Lattice constant c, by material and method

Ba2Cu2ZnO2Se2 (I4/mmm)
- calculated, DFT (r2SCAN): 19.32 Å
- measured: 19.034 Å (295 K, powder X-ray diffraction)

hexagonal ReB2
- calculated, DFT (r2SCAN): 7.471 Å
- calculated, hybrid DFT (HSE06): 7.444 Å
- calculated, DFT (PBE): 7.49 Å
- calculated, PBE0: 7.447 Å
- calculated, optB88-vdW: 7.514 Å
- measured: 7.475 Å (powder, 300 K, X-ray diffraction)
- measured: 7.478 Å (diffraction)
- measured: 7.476 Å (powder X-ray diffraction)

Sc2Co12P7 (P-6)
- calculated, DFT (PBE): 3.517 Å
- calculated, DFT (PBEsol): 3.472 Å
- measured: 3.531 Å (X-ray diffraction)

ErOCl (P4/nmm)
- calculated, DFT (PBEsol): 6.582 Å
- measured: 6.579 Å (powder, Guinier XRD)
- measured: 6.58 Å (α, PbFCl type)

Sr4Bi2O (I4/mmm)
- calculated, DFT (r2SCAN): 17.55 Å
- calculated, hybrid DFT (HSE06): 17.58 Å
- calculated, DFT (PBE): 17.66 Å
- measured: 17.548 Å (single crystal, 298 K, single-crystal X-ray diffraction)

hexagonal ZnIn2S4 (P63mc)
- calculated, PBE+D3(BJ): 24.35 Å
- calculated, r2SCAN+D3(BJ): 24.44 Å
- calculated, rev-vdW-DF2: 24.62 Å
- measured: 24.68 Å (polytype IIb, 300 K)

glaserite-type K3NaSe2O8 (P-3m1)
- calculated, DFT (r2SCAN): 7.478 Å
- measured: 7.552 Å (diffraction)

Lu2O2Se (P-3m1)
- calculated, DFT (r2SCAN): 6.681 Å
- calculated, hybrid DFT (HSE06): 6.71 Å
- calculated, DFT (PBEsol): 6.639 Å
- measured: 6.674 Å (single crystal, 100 K, single-crystal X-ray diffraction)

SrN2 (I4/mmm)
- calculated, DFT (PBE): 6.302 Å
- calculated, DFT (r2SCAN): 6.287 Å
- calculated, DFT (PBEsol): 6.228 Å
- measured: 6.296 Å (298 K, powder X-ray diffraction)

NdSF (P4/nmm)
- calculated, DFT (PBEsol): 6.799 Å
- measured: 6.91 Å (PbFCl type, X-ray powder diffraction)
- measured: 6.85 Å (PbFCl type, X-ray powder diffraction)
- measured: 6.906 Å (diffraction)

SiSbTe3 (R-3)
- calculated, r2SCAN+D3(BJ): 21.63 Å
- calculated, rev-vdW-DF2: 21.27 Å
- measured: 21.186 Å (single crystal, 293 K, single-crystal X-ray diffraction)

KMgAs (P4/nmm)
- calculated, DFT (PBE): 7.869 Å
- calculated, DFT (PBEsol): 7.728 Å
- calculated, DFT (r2SCAN): 7.755 Å
- measured: 7.716 Å